Calculated properties

According to PBEsol on HSE06 bands + SOC, half-Heusler PtTiGe ((110) biaxial strain, ε = -3%) has a μ$_{h}$ (300 K, directional average) of 160.9 cm2/V·s, an average μ$_{h}$ in the strain plane at 300 K of 209.6 cm2/V·s and a hole mobility μ$_{⊥}$ at 300 K (perpendicular to the strain plane) of 63.53 cm2/V·s.
According to r2SCAN, Al$_{3}$NiRu$_{2}$ (P$\bar{3}$m1, no. 164) (at p = 7.5 GPa) has a volume strain ε$_{V}$ of -3.312 %.
At the PBEsol level, CuAu$_{5}$ (P$\bar{6}$2m, no. 189) shows a heat of formation of 0.01 eV per atom.
According to GW (G0W0 from HSE06), PbZr$_{3}$Ca$_{4}$O$_{12}$ (Im$\bar{3}$m, no. 229) has a computed bandgap energy of 4.80 eV.
At the PBEsol level, ZrTi$_{2}$C$_{3}$ (Immm, no. 71) (with the lattice vectors of Ti$_{2}$VC$_{3}$) shows a bulk resistivity at room temperature of 8.6 μΩ cm.
According to mBJ, Sc$_{2}$O$_{2}$S (P6$_{3}$/mmc, no. 194) has a computed direct gap E$_{g}$,dir of 3.530 eV.
At the WC level, InAl$_{2}$Y$_{6}$Mg$_{3}$ (Immm, no. 71) shows a DOS within ~0.4 eV of E$_{F}$ of 0.648 states/eV per atom.
According to PET-MAD-S 1.6 (machine-learned potential), GaAgV (P4/nmm, no. 129) has a single-crystal elastic constant C44 of 61.87 GPa, a polycrystalline Poisson's ratio ν (Hill average) of 0.307, a longitudinal wave velocity of the polycrystalline aggregate of 4.646 km/s, a polycrystalline shear wave velocity of 2.450 km/s and a Debye temperature derived from elastic moduli of 329.3 K.
According to optB86b-vdW, NbHf$_{2}$CN (R3m, no. 160) has a DOS within ~0.2 eV of E$_{F}$ of 0.286 states/eV per atom.
At the PBEsol level, Al$_{3}$As$_{2}$Sb (Imm2, no. 44) ((010) biaxial strain, ε = +4.5%) shows an atomic volume of 26.6 Å^3/atom.
According to PET-OMat-S (machine-learned potential), GaIn$_{3}$Sb$_{4}$ (I$\bar{4}$2m, no. 121) has a modulus of rigidity (Hill average) of 18.90 GPa, an aggregate Young's modulus Y (VRH) of 48.43 GPa, a single-crystal elastic constant C11 of 52.95 GPa, a single-crystal elastic constant C12 of 28.65 GPa, a single-crystal elastic constant C13 of 29.07 GPa and a single-crystal elastic constant C33 of 52.43 GPa.
At the PBEsol on HSE06 bands + SOC level, Al$_{3}$PAsSb (Imm2, no. 44) shows a 300 K electron mobility averaged over x, y and z of 353.2 cm2/V·s and a μ$_{h}$ (300 K, directional average) of 599.9 cm2/V·s.
According to r2SCAN+D3(BJ)-ATM, rhombohedral perovskite AlLaO$_{3}$ ((0001) biaxial strain, ε = -1.5%) has a frequency of the lowest Γ-point optical mode (negative values denote imaginary frequencies) of -59.16 cm⁻¹, a mean electronic dielectric constant ε$_{∞}$ of 4.428, a n$_{∞}$ (orientational average) of 2.104 and a linear birefringence (e-ray index minus o-ray index) of -0.006. In the lab, unstrained AlLaO3 (R-3c) shows a refractive index of 2 (at 1240 nm, spectroscopic ellipsometry). In the lab, unstrained AlLaO3 (perovskite, R-3c) shows an electronic permittivity of 4.51 (single crystal, FTIR reflectivity with factorized TO-LO fit).
At the LDA level, Mo$_{2}$Nb$_{2}$TiN$_{5}$ (P3m1, no. 156) (remark: doubtful: it includes the strain energy of another functional's geometry) shows a heat of formation of -1.32 eV per atom.
At the WC level, FeAlSr$_{2}$O$_{6}$ (Fm$\bar{3}$m, no. 225) (remark: not the ground state; doubtful: the gap is so narrow that the bands may be crossed or inverted) shows a computed bandgap energy of 0.07 eV.
According to B3PW91, PdKCsCl$_{4}$ (Pmmm, no. 47) ((001) biaxial strain, ε = -3%) has a computed bandgap energy of 3.48 eV.